Calculated properties

Q: What does DFT-HSE06 give for cadmium metastannate in R-3c, rhombohedral?
A: The lowest photon energy hν with α ≥ 10 μm⁻¹ is 3.903 eV, the reflectance (589 nm) is 11.77 %, the index of refraction at 589 nm is 2.044, the extinction coefficient k at 589 nm is 0.000, the index of refraction at 193 nm is 2.196 and the extinction coefficient k at 193 nm is 0.441.

Experiment gives C5FeO5 (C2/c) at ambient pressure a volume of 16.01 Å³/atom (diffraction).
Q: What does PET-OMat-S+D3(BJ) (machine-learned potential) give for C5FeO5 in C2/c, monoclinic (at 0.5 GPa)?
A: The average volume per atom is 15 Å³ per atom.

Task: estimate the optB88-vdW result for LiPbRhTi in F-43m, cubic.
Answer: Poisson's ratio (Hill) 0.354, longitudinal sound velocity vl (polycrystalline) 4.183 km/s, aggregate shear-wave velocity VS 1.988 km/s and ΘD (elastic) 260.2 K

Q: What does HSE03 give for Y4SnWS2 in P2/m?
A: The average volume per atom is 24 Å³ per atom.

Q: What does DFT-HSE06 give for ordered Mg0.5Cd0.5S0.5Se0.5 in R3m, rhombohedral (+1.5% uniaxial strain along [0001])?
A: The average lateral strain is -0.424 %.

Task: estimate the HSE06+D3 result for O6Pt2Sn in C2/m, monoclinic.
Answer: average volume per atom 12 Å³ per atom

Task: estimate the PBEsol+DMFT result for FeGe2MnY in I-4m2, tetragonal.
Answer: largest local d moment surviving at long times in the paramagnet 2.392 μB and largest instantaneous d-shell magnetic moment 2.852 μB

Task: estimate the DFT-HSE06 result for Pb2MgCdSn2Se6 in C2 (-0.5% biaxial strain in the (010) plane).
Answer: unit-cell edge length a 7.279 Å, b-axis length 12.66 Å, c-axis length 7.281 Å, crystallographic density Dx 6.683 g cm⁻³, mean nearest-neighbour (NN) spacing 2.844 Å and minimum distance from Se to its nearest neighbors 2.751 Å

Task: estimate the DFT-PBEsol result for Co8MoNbRu4W2 in I4mm, tetragonal (at 7.5 GPa).
Answer: mean density of states in a window of roughly ±0.4 eV centred on EF 0.859 states/eV per atom

Q: What does DFT-r2SCAN give for Ca6O7SV in F-43m, cubic?
A: The spin polarisation near the Fermi level is 100 % and the maximum local spin moment is 0.938 μB.

Q: What does DFT-PBEsol give for Hg2Pb2Se5Zn in I-4m2, tetragonal (on the lattice of Cd2Hg2ZnSe5)?
A: The calculated band-gap energy is 0.5 eV.

Task: estimate the SCAN0 result for Rb3Cs3Cd6AsP5 in P31m.
Answer: calculated band-gap energy 1.6 eV

Q: What does DFT-r2SCAN give for AsGa6P5 in C222, orthorhombic?
A: The unit-cell edge length a is 5.485 Å, the b-axis length is 16.45 Å, the c-axis length is 5.486 Å, the crystallographic density Dx is 4.350 g cm⁻³, the mean nearest-neighbour (NN) spacing is 2.367 Å and the minimum distance from Ga to its nearest neighbors is 2.360 Å.

Q: What does DFT-r2SCAN give for AsGa2In4P5 in P3m1, trigonal (+1.5% uniaxial strain along [1-100])?
A: The average volume per atom is 25 Å³ per atom.

Task: estimate the DFT-r2SCAN result for Al4CuMo10Ni in I-42m, tetragonal.
Answer: calculated band-gap energy 0.0 eV

Task: estimate the DFT (LDA) result for oxygen in C2/c, monoclinic.
Answer: mean density of states in a window of roughly ±0.2 eV centred on EF 0.167 states/eV per atom and ΔE relative to Cmcm 156.5 meV per atom

Task: estimate the GFN1-xTB (tight binding) result for ordered Ga0.6Al0.4P0.8As0.2 in R3m, rhombohedral (+1.5% biaxial strain in the (0001) plane).
Answer: E_strained − E_unstrained 4.395 meV per atom and half-trace of the in-plane stress tensor (compression negative) 2.062 GPa

Q: What does MS2 give for CSi5 in R32, rhombohedral (remark: doubtful: it includes the strain energy of another functional's geometry)?
A: The formation enthalpy is 0.3 eV per atom.

Task: estimate the DFT-r2SCAN result for ordered KSn2Se0.5S3.5 in P1, triclinic (+3% biaxial strain in the (010) plane, other dimensions held).
Answer: electron effective mass m* 0.73 m_0

Q: What does DFT-r2SCAN give for O8Pb5Sr3 in I4mm, tetragonal (remark: doubtful)?
A: The harmonic average of the effective mass of holes over crystal directions is 1.835 m_0.

Q: What does DFT-r2SCAN give for CrLi2O4Rb in I-42m, tetragonal (spins ferromagnetic)?
A: The average volume per atom is 13 Å³ per atom.

Q: What does DFT-PBEsol give for CaTiGe2O7 in C2 (-0.5% biaxial strain in the (001) plane)?
A: The average volume per atom is 12 Å³ per atom.

Task: estimate the GAM result for NiVO4 in Imma (remark: doubtful: it includes the strain energy of another functional's geometry).
Answer: formation enthalpy -1.1 eV per atom

Q: What does r²SCAN+D3(BJ) give for tetragonal bilayer strontium ruthenate?
A: The mean density of states in a window of roughly ±0.4 eV centred on EF is 0.258 states/eV per atom, the spin polarisation near the Fermi level is -82.53 % and the maximum local spin moment is 1.253 μB.